First-principles data

2H-WS2 (P6_3/mmc, hexagonal), nanosheet, 4 layers thick | HSE06@PBE | valence band maximum below the vacuum level 5.4 eV; vs expt.: WS2 (R3m): ionisation energy = 5.74 eV (film, 1 layer)
(11-20)-oriented InGaNAs surface (P3m1, trigonal), 3.8 Å slab | DFT (PBEsol) | valence band maximum below the vacuum level 5.4 eV
(110)-oriented cubic CdS surface (F-43m, cubic), 18.5 Å slab | DFT (PBEsol) | valence band maximum below the vacuum level 6.0 eV; vs expt.: CdS (phase not stated): ionisation energy = 6.7 eV (single crystal, (110) face, 1x1 surface)
(10-10)-oriented InGaAlAs3 surface (P6_3mc, hexagonal), 3.5 Å slab | DFT-LDA | valence band maximum below the vacuum level 5.3 eV
(010)-oriented Ta2O5 surface (Pmmn, orthorhombic), 6.6 Å slab | HSE06@PBE | valence band maximum below the vacuum level 6.8 eV
WTe2, nanosheet | DFT (PBE) | valence band maximum below the vacuum level 4.6 eV
(11-20)-oriented Al2CS surface (R3m, rhombohedral), 3.5 Å slab | HSE06@PBE | valence band maximum below the vacuum level 5.4 eV
Ge2SSe (P21/m), sheet, 4 layers | DFT-LDA | valence band maximum below the vacuum level 4.9 eV; vs expt.: Ge2SSe (alloy, Pnma): ionisation energy = 5.6 eV (XPS)
HgTe (P3221), (10-10) surface, 15.1 Å film | DFT-LDA | valence band maximum below the vacuum level 5.4 eV; vs expt.: HgTe (F-43m): ionisation energy = 5.5 eV (photoelectric threshold)
CoSBr (Pmmn), sheet, 2 layers | r2SCAN meta-GGA | valence band maximum below the vacuum level 6.0 eV
BiSbTe2Se, sheet | HSE06 hybrid DFT | valence band maximum below the vacuum level 5.7 eV
rutile SnO2 (P42/mnm), (001) surface, 4.8 Å film | DFT (PBEsol) | valence band maximum below the vacuum level 6.3 eV; vs expt.: SnO2 (P42/mnm): ionisation energy = 7.9 eV
(110)-oriented ordered Hf0.5Ti0.5O2 surface (I4_1md, tetragonal), 7.1 Å slab | HSE06 hybrid DFT | valence band maximum below the vacuum level 8.7 eV
tolbachite (CuCl2) (C2/m, monoclinic), nanosheet, 1-layer-thick film | PBE+D3(BJ) | valence band maximum below the vacuum level 6.6 eV
(010)-oriented ordered Ga0.4Al0.6Sb surface (Cm, monoclinic), 8.8 Å slab | PBE+D3(BJ) | valence band maximum below the vacuum level 4.8 eV
(11-20)-oriented GaAl3As3Bi surface (R3m, rhombohedral), 6.2 Å slab | r2SCAN meta-GGA | valence band maximum below the vacuum level 5.1 eV